Computed values

Compound	Symmetry	System	Functional	Result	lab value
ruthenium cobalt nickel silicide RuCoNiSi<sub>6</sub>	No. 156	biaxially strained by +0.75% in the (0001) plane	DFT (PBE)	lattice constant a 3.867 Å; lattice constant c 9.635 Å; density 5.153 g/cm³; mean distance to the nearest neighbour 2.340 Å; shortest distance from Ru to its first shell of neighbours 2.408 Å; longest distance from Ru to its first shell of neighbours 2.517 Å	-
K<sub>2</sub>TeBrF<sub>6</sub>	No. 225	external pressure of 4 GPa	DFT (r2SCAN)	lattice constant a 9.321 Å; density 3.279 g/cm³; mean distance to the nearest neighbour 2.323 Å; shortest distance from K to its first shell of neighbours 3.313 Å; longest distance from K to its first shell of neighbours 3.313 Å; change in volume -14.26 %	-
CaZrCd4Sb4	P2/m	-1.5% biaxial strain in the (001) plane	DFT (PBEsol)	lattice constant a 6.893 Å; lattice constant b 4.981 Å; lattice constant c 7.597 Å; density 6.803 g/cm³; mean distance to the nearest neighbour 2.913 Å; shortest distance from Cd to its first shell of neighbours 2.865 Å	-
intermetallic TaNbW<sub>2</sub>	No. 10	-	DFT (PBEsol)	lattice constant a 2.786 Å; lattice constant b 4.522 Å; lattice constant c 5.307 Å; density 16.17 g/cm³; mean distance to the nearest neighbour 2.770 Å; β of the conventional cell 99.98 °	-
In<sub>2</sub>GeHfO<sub>7</sub>	No. 8	biaxially strained by +1.5% in the (001) plane	DFT (PBEsol)	lattice constant a 6.780 Å; lattice constant b 9.043 Å; lattice constant c 5.212 Å; density 6.292 g/cm³; mean distance to the nearest neighbour 1.892 Å; shortest distance from Ge to its first shell of neighbours 1.737 Å	-
Ge<sub>5</sub>Si<sub>3</sub>C<sub>2</sub>	No. 160	biaxially strained by +1.5% in the (0001) plane	DFT (PBEsol)	lattice constant a 3.678 Å; lattice constant c 45.25 Å; density 4.431 g/cm³; mean distance to the nearest neighbour 2.167 Å; shortest distance from Si to its first shell of neighbours 2.180 Å; longest distance from Si to its first shell of neighbours 2.398 Å	-
dicalcium cuprate	No. 71	-	DFT (r2SCAN)	lattice constant a 3.255 Å; lattice constant b 3.791 Å; lattice constant c 12.15 Å; density 4.248 g/cm³; mean distance to the nearest neighbour 2.053 Å; shortest distance from O to its first shell of neighbours 1.896 Å	a = 3.259, b = 3.779, c = 12.239 Å (diffraction, on the paper's own axes), density = 4.21 g/cm³ (single crystal, X-ray density)
sodium strontium osmium sulfide NaSr<sub>2</sub>OsS<sub>6</sub>	No. 225	external pressure of 1.5 GPa	DFT (PBEsol)	lattice constant a 9.503 Å; density 4.495 g/cm³; mean distance to the nearest neighbour 2.524 Å; shortest distance from Na to its first shell of neighbours 2.457 Å; longest distance from Na to its first shell of neighbours 2.457 Å; change in volume -2.568 %	-
lithium cobalt oxide LiCo<sub>3</sub>O<sub>6</sub>	No. 12	biaxially strained by +1% in the (001) plane	DFT (PBEsol)	lattice constant a 4.865 Å; lattice constant b 8.397 Å; lattice constant c 5.072 Å; density 4.738 g/cm³; mean distance to the nearest neighbour 1.893 Å; shortest distance from Li to its first shell of neighbours 2.145 Å	-
thallium vanadium oxide Tl<sub>5</sub>VO<sub>5</sub>	No. 12	-	PBE+U	lattice constant a 13.88 Å; lattice constant b 3.823 Å; lattice constant c 8.861 Å; β of the conventional cell 111.9 °	-
Sn<sub>3</sub>SiGe<sub>2</sub>O<sub>12</sub>	No. 3	-	DFT (PBE)	lattice constant a 5.219 Å; lattice constant b 5.882 Å; lattice constant c 9.948 Å; density 3.926 g/cm³; mean distance to the nearest neighbour 1.778 Å; β of the conventional cell 92.69 °	-
chalcopyrite NaPN<sub>2</sub>	No. 122	biaxially strained by -1.6% in the (001) plane	DFT (PBEsol)	lattice constant a 4.887 Å; lattice constant c 7.153 Å; density 3.187 g/cm³; mean distance to the nearest neighbour 1.820 Å; shortest distance from P to its first shell of neighbours 1.639 Å; longest distance from P to its first shell of neighbours 1.639 Å	unstrained NaPN2 (I-42d): a = 4.972, c = 6.976 Å (quoted from Landskron et al.)